First-principles data

Calculations on RuY (P6_3/mmc) with PET-OMAD-S (machine-learned potential) yield a Debye temperature (elastic) of 297.7 K.
Calculations on Ga2LiPSe2 (I-4m2) with r2SCAN yield an enthalpy of formation of -0.9 eV atom⁻¹.
Calculations on HgLiRbTe2 (I-4m2) with PBEsol yield a mean atomic volume of 31 Å³/atom.
Calculations on Ni2AlRu6Nb3 (Immm) with MACE-MPA-0 (machine-learned potential) yield a mean atomic volume of 15 Å³/atom.
With r2SCAN, we obtain for Ba2CuSi2O7 (P-421m) (at 2 GPa) a highest spin moment of any atom of 0.700 μB.
Calculations on W2Nb (Fd-3m) with r2SCAN yield a Poisson's ratio (Hill) of 0.353, a polycrystalline longitudinal elastic wave velocity v_l of 5.031 km s⁻¹, an isotropic aggregate V_S of 2.395 km s⁻¹ and a Debye temperature (elastic) of 309.1 K.
Calculations on SiGe5N8 (Pm) (+3.6% [001]/[010] shear strain) with TASK yield a calculated smallest direct gap of 3.949 eV.
With PET-OMAD-S (machine-learned potential), we obtain for GaAlIn3P2As3 (Pm) a mean atomic volume of 25 Å³/atom.
Calculations on LiLaO2 (P4/nmm) with PBEsol yield a mean atomic volume of 14 Å³/atom.
Calculations on VMn3Ag3S8 (R-3m) ((0001)-plane biaxial strain: +0.75%) with r2SCAN yield a calculated energy gap of 0.0 eV.
With PBEsol, we obtain for Lu2SSe2 (C2) (remark: doubtful: it relaxed to a cell whose proportions differ from the given one's by over 8%) an enthalpy of formation of -1.9 eV atom⁻¹.
With MVS, we obtain for Co3Mo2 (R-3m) a density of states within about 0.2 eV of the Fermi energy of 1.034 states/eV per atom, a spin polarisation near the Fermi level of -50.30 % and a highest spin moment of any atom of 1.934 μB.
With HSE06, we obtain for NbRbCl6 (C2/m) (remark: doubtful) an electron band mass of 2.19 m_e.
Measurements on unstrained Al2ZnSe4 (I-4) find a band gap of 3.52 eV (13 K, optical energy gap). Calculations on Al2ZnSe4 (R-3m) ((0001)-plane biaxial strain: +1%) with DD-r2SCANH yield a calculated energy gap of 2.4 eV.
With r2SCAN, we obtain for Co4RuZr (F-43m) ((001)-plane biaxial strain: +2%) a calculated energy gap of 0.0 eV.
Calculations on CrPtF6 (P-31c) with PBEsol yield a lowest optical-branch frequency at the BZ center (negative for an imaginary mode) of -123.2 cm-1.
Calculations on Cu2Pd3 (R-3m) with PBEsol yield a single-crystal elastic constant C33 of 310.5 GPa, a single-crystal elastic constant C44 of 55.83 GPa, a Poisson's ratio (Hill) of 0.344, a polycrystalline longitudinal elastic wave velocity v_l of 5.012 km s⁻¹, an isotropic aggregate V_S of 2.442 km s⁻¹ and a Debye temperature (elastic) of 343.9 K.
Calculations on C2Cl4N3P (Cmcm) with r2SCAN+D4 (remark: doubtful: it includes the strain energy of another functional's geometry) yield an enthalpy of formation of -0.3 eV atom⁻¹.
With PBEsol, we obtain for Sn3As4 (P-43m) (remark: without LO-TO splitting) a top zone-centre optical mode of 220 cm-1.
Calculations on CaIn2As (P4/mmm) with RPA@r2SCAN yield an enthalpy of formation of -0.4 eV atom⁻¹.
With HSE06, we obtain for VSiP (P4/nmm) a mean atomic volume of 13 Å³/atom.
With GFN1-xTB (tight binding), we obtain for Si2GeSn (Pmm2) (+4.5% (001) biaxial strain, out-of-plane dimension fixed) a strain-induced change in total energy of 45.51 meV atom⁻¹ and a mean in-plane stress (negative in compression) of 5.839 GPa.
Calculations on Mg2SnSiN4 (I-4) (-4.5% biaxial strain in the (001) plane) with GW (G0W0 from r2SCAN) yield a calculated energy gap of 3.9 eV.
Calculations on HfZr3Se2Te6 (P2/m) ((010)-plane biaxial strain: -1.2%) with r2SCAN+rVV10 yield a density of states within about 0.4 eV of the Fermi energy of 0.214 states/eV per atom, a strain-induced change in total energy of 1.889 meV atom⁻¹ and a mean in-plane stress (negative in compression) of -0.795 GPa.
With PBEsol, we obtain for Cu2Ag2Co3 (Cm) (under an applied pressure of 5 GPa) a lattice parameter along the a axis of 11.12 Å, a unit cell dimension b of 2.589 Å, a unit-cell edge length c of 6.297 Å, a mass density of 10.12 g/cm3, a nearest-neighbor distance averaged over all atoms of 2.473 Å and a distance from copper to the closest atom in its first coordination shell of 2.423 Å.
Calculations on Al3ZnCo4 (P4/mmm) with HSE06 yield a mean atomic volume of 11 Å³/atom.
With HSE06, we obtain for Cu2ScLuO2Se2 (P4mm) (remark: doubtful) an electron band mass of 0.26 m_e.
With SevenNet-l3i5 (machine-learned potential), we obtain for In2PdCoZr2Mg2 (P-4m2) (remark: doubtful: it relaxed to a cell whose proportions differ from the given one's by over 8%) a lowest optical-branch frequency at the BZ center (negative for an imaginary mode) of -31.48 cm-1.
Calculations on C2F6Br5SeTa (Cmc2_1) with PET-MAD-S 1.6+D3(BJ) (machine-learned potential) yield an enthalpy of formation of -1.4 eV atom⁻¹.
Measurements on unstrained TaSe2 (2H, P63/mmc) find a band gap of 0 eV (a metal, no gap). Calculations on 6R-TaSe2 (R3m) ((0001)-plane biaxial strain: +0.5%) with HSE06+D3(BJ) yield a calculated energy gap of 0.0 eV.
Calculations on Ga4Pd2Sc (R-3m) with r2SCAN yield a mean atomic volume of 17 Å³/atom.
Calculations on Pd4HfScSi2 (Amm2) with SevenNet-0 (machine-learned potential) yield a mean atomic volume of 16 Å³/atom.